Calculated properties

When SrCa2Zn2Ga2 (R-3m) is calculated with r²SCAN, the electronic density of states near the Fermi level (within about 0.2 eV) is 0.348 states/eV per atom. We ran DD-r2SCANH on K2Na2OSe (P4mm) (+0.8% equibiaxial strain in (100)) and found that its calculated E_gap is 4.05 eV. When B4CO4 (I-4) is calculated with PBEsol, the θ_D from elastic constants is 1427 K. When ZrIrP (F-43m) is calculated with HSE12, the calculated direct band gap is 1.843 eV. We ran PBEsol on PdCu2 (C2/m) (at 4 GPa) and found that its electronic density of states near the Fermi level (within about 0.2 eV) is 0.349 states/eV per atom. When Cu2ZnSiS2Te2 (C2) (+0.75% biaxial strain in the (001) plane) is calculated with PBEsol (remark: without LO-TO splitting), the ω_max(Γ) is 446 cm⁻¹. Experimentally, Mg2GeO4 (spinel, Fd-3m) has an optical gap of 5.1 eV (film, spectroscopic ellipsometry). When Mg2GeO4 (magnesium orthogermanate) (Imma) (at 8 GPa) is calculated with HSE06, the calculated direct band gap is 5.137 eV. We ran DD-r2SCANH on Be3MgS2Se2 (R3m) and found that its calculated E_gap is 3.55 eV. When Cd2Fe3Si (R-3m) (+1.6% equibiaxial strain in (0001)) is calculated with PBEsol, the electronic density of states near the Fermi level (within about 0.2 eV) is 0.762 states/eV per atom, the electron spin polarization in an energy window around E_F is -53.59 %, the largest atomic spin magnetic moment is 2.037 μB and the mean biaxial stress (tension positive) is 3.868 GPa. When AlPS4 (aluminium thiophosphate) (I-4) (+1% equibiaxial strain in (001)) is calculated with PBEsol, the calculated E_gap is 2.11 eV. When AgBSe2 (I-42d) is calculated with OFR2 (remark: doubtful), the harmonic mean of the directional hole effective masses is 0.363 m_0. We ran PET-OMat-S+D3(BJ) (machine-learned potential) on KMg3ZnPAs2 (Pmm2) (remark: without LO-TO splitting) and found that its ω_max(Γ) is 334 cm⁻¹. When unstrained AgAlS2 (I-42d) is measured, the volume is 20.80 Å³/atom (diffraction). We ran r²SCAN on chalcopyrite silver aluminum disulfide (+1.2% equibiaxial strain in (110)) and found that its V/N is 21.4 A^3/atom. When Ti6ZnSb2 (P-62m) is calculated with PET-OMAD-S (machine-learned potential), the G_Hill is 56.52 GPa, the E_VRH is 145.9 GPa, the elastic stiffness c11 is 202.9 GPa, the elastic stiffness c12 is 78.76 GPa, the elastic stiffness c13 is 91.45 GPa and the elastic stiffness c33 is 134.9 GPa. Experiment gives GaPO4 (P3121) a band gap of 7.1 eV. We ran HISS on GaPO4 (I-4) and found that its calculated direct band gap is 8.127 eV. Experimentally, SnO2 (Pbcn) has a band gap of 3.74 eV (film, optical transmission). We ran HSE12 on scrutinyite-type tin(IV) oxide and found that its calculated E_gap is 3.67 eV.